AlZn₄Ag₅ in P4/mmm, #123 was studied in the RPA on formation and cohesion (on r2SCAN's orbitals), where its RPA cohesive energy equals 2.19 eV per atom and its RPA energy of formation ΔE_f equals -0.06 eV per atom.

Within the RPA on formation and cohesion (on r2SCAN's orbitals), Tl₃Sc₇ in Immm, #71 is found to have a RPA cohesive energy of 3.64 eV per atom and a RPA energy of formation ΔE_f of -0.22 eV per atom.

Sr3AsP2 in P-62m was studied in the RPA on formation and cohesion (on r2SCAN's orbitals), where its RPA cohesive energy equals 3.56 eV per atom.

Within the RPA on formation and cohesion (on r2SCAN's orbitals), LiHC₂O₂ in P1̄, #2 is found to have a RPA cohesive energy of 4.94 eV per atom and a RPA energy of formation ΔE_f of -1.13 eV per atom.

Within the RPA on formation and cohesion (on r2SCAN's orbitals), rock-salt YSb in Fm-3m is found to have a RPA cohesive energy of 4.93 eV per atom and a RPA energy of formation ΔE_f of -1.42 eV per atom. Measurements on it find a cohesive energy of 911 kJ/mol (heats of formation) and a formation enthalpy of -53 kcal/mol (NaCl type).

Within the RPA on formation and cohesion (on r2SCAN's orbitals), MoSi2-type ZnTi₂ in I4/mmm, #139 is found to have a RPA cohesive energy of 3.61 eV per atom.

Ga₃FeTc₂ in P4/mmm, #123 was studied in the RPA on formation and cohesion (on r2SCAN's orbitals), where its RPA cohesive energy equals 4.46 eV per atom and its RPA energy of formation ΔE_f equals -0.088 eV per atom.

Within the RPA on formation and cohesion (on r2SCAN's orbitals), In₈IrSc₂ in P4/mmm, #123 is found to have a RPA cohesive energy of 3.50 eV per atom.

Within the RPA on formation and cohesion (on r2SCAN's orbitals), Sc5Al in Cmmm is found to have a RPA cohesive energy of 3.96 eV per atom and a RPA energy of formation ΔE_f of -0.139 eV per atom.

Within the RPA on formation and cohesion (on r2SCAN's orbitals), Ba2In2O5 in Ima2 is found to have a RPA cohesive energy of 4.66 eV per atom.

CuHf₃O in Cmcm, #63 was studied in the RPA on formation and cohesion (on r2SCAN's orbitals), where its RPA cohesive energy equals 6.09 eV per atom and its RPA energy of formation ΔE_f equals -1.14 eV per atom.

InAu₃Pd in Cmcm, #63 was studied in the RPA on formation and cohesion (on r2SCAN's orbitals), where its RPA cohesive energy equals 3.45 eV per atom.

Within the RPA on formation and cohesion (on r2SCAN's orbitals), BaSe₃ (barium triselenide) in P4̄2₁m, #113 is found to have a RPA cohesive energy of 3.49 eV per atom and a RPA energy of formation ΔE_f of -1.264 eV per atom.

Within the RPA on formation and cohesion (on r2SCAN's orbitals), Ti₂ZrN in Cmmm, #65 is found to have a RPA cohesive energy of 5.99 eV per atom.

Within the RPA on formation and cohesion (on r2SCAN's orbitals), NiCaGe in P4/nmm, #129 is found to have a RPA cohesive energy of 3.73 eV per atom and a RPA energy of formation ΔE_f of -0.504 eV per atom.

Sc₄CS₃ in I4/mmm, #139 was studied in the RPA on formation and cohesion (on r2SCAN's orbitals), where its RPA cohesive energy equals 5.63 eV per atom and its RPA energy of formation ΔE_f equals -1.75 eV per atom.

Within the RPA on formation and cohesion (on r2SCAN's orbitals), rock-salt titanium(IV) carbide in Fm3̄m, #225 is found to have a RPA cohesive energy of 6.75 eV per atom. Experimentally, TiC (Fm-3m) has a cohesive energy of 1370 kJ/mol, or 7.1 eV per atom (B1).

Si₂Se in Cmcm, #63 was studied in the RPA on formation and cohesion (on r2SCAN's orbitals), where its RPA cohesive energy equals 3.97 eV per atom and its RPA energy of formation ΔE_f equals -0.209 eV per atom.

AsSe₂ in C2, #5 was studied in the RPA on formation and cohesion (on r2SCAN's orbitals), where its RPA cohesive energy equals 2.63 eV per atom.

Within the RPA on formation and cohesion (on r2SCAN's orbitals), delta-InNi in Pm3̄m, #221 is found to have a RPA cohesive energy of 3.52 eV per atom and a RPA energy of formation ΔE_f of -0.15 eV per atom. Experimentally, InNi (P6/mmm) has a formation enthalpy of -47.35 kJ/mol (298.15 K, experimental value quoted from Schmid).

Within the RPA on formation and cohesion (on r2SCAN's orbitals), BeOs₃Ti₄ in Im3̄m, #229 is found to have a RPA cohesive energy of 6.52 eV per atom.

Within the RPA on formation and cohesion (on r2SCAN's orbitals), Ga₂Mg in P6₃/mmc, #194 is found to have a RPA cohesive energy of 2.41 eV per atom and a RPA energy of formation ΔE_f of -0.135 eV per atom. In the lab, Ga2Mg (phase not stated) shows a formation enthalpy of -34.2 kJ/mol (referred to solid Mg and solid Ga).

Within the RPA on formation and cohesion (on r2SCAN's orbitals), Ta₄Ba₃O₁₂ in Im3̄m, #229 is found to have a RPA cohesive energy of 6.68 eV per atom and a RPA energy of formation ΔE_f of -3.15 eV per atom.

Ga₂CoHf₆ in P6̄2m, #189 was studied in the RPA on formation and cohesion (on r2SCAN's orbitals), where its RPA cohesive energy equals 5.67 eV per atom.